Computed values

crystal	space group	case	measured	method	remark	volume [Å^3/atom]
zinc-blende InSb	F-43m	-	volume = 33.98 Å³/atom (diffraction)	PET-MAD-S 1.6 (machine-learned potential)	-	35.0
orthorhombic Hg2 Mg1 S1 Te2	Imm2, No. 44	uniaxial [100] strain of -1%	-	DFT-LDA	-	29.3
Zn2ZrTiO6	C2/m	-1% biaxial strain in the (001) plane	-	GGA-PBE	-	12.7
In4Ga4S3Se5	P3m1	-	-	DFT-LDA	-	24.8
tetragonal hafnium vanadium oxide (HfVO4)	P-4m2, No. 115	-	-	SevenNet-l3i5 (machine-learned potential)	-	10.7
rock-salt BaO	-	-	-	DFT-LDA	-	20.4
hexagonal As4 Cd1 Ge1 P2	P-6m2, No. 187	-	-	GGA-PBEsol	-	18.7
trigonal S1 Se7 Ta2 W2	P3m1, No. 156	-	-	PBE+D3(BJ)	-	20.3
tetragonal thorium aluminum carbide (ThAl4C4)	I4/m, No. 87	-	-	PET-OMat-S (machine-learned potential)	-	12.7
SnGeTe2	Cm	-1% biaxial strain in the (100) plane	-	PET-OMAD-S (machine-learned potential)	-	28.2
Sn3SiO8	Cmmm	at 20 GPa	-	DFT-LDA	-	10.1
orthorhombic CaCl2	Pnnm, No. 58	-	volume = 28.09 Å³/atom (diffraction)	DFT-LDA	-	25.4
tetragonal cesium lithium bismuth iodide (Cs2LiBiI6)	P4/mmm, No. 123	-	-	PET-OMat-S (machine-learned potential)	-	48.3
HfO2	Pa-3	-	HfO2 (P21/c): volume = 11.53 Å³/atom (diffraction)	GGA-PBEsol	doubtful	11.2
AlB5N6	P-62m	+1.5% biaxial strain in the (0001) plane	-	PBE+D3(BJ)	-	9.7
orthorhombic In3 N2 Sb1	Imm2, No. 44	-	-	r²SCAN	-	20.5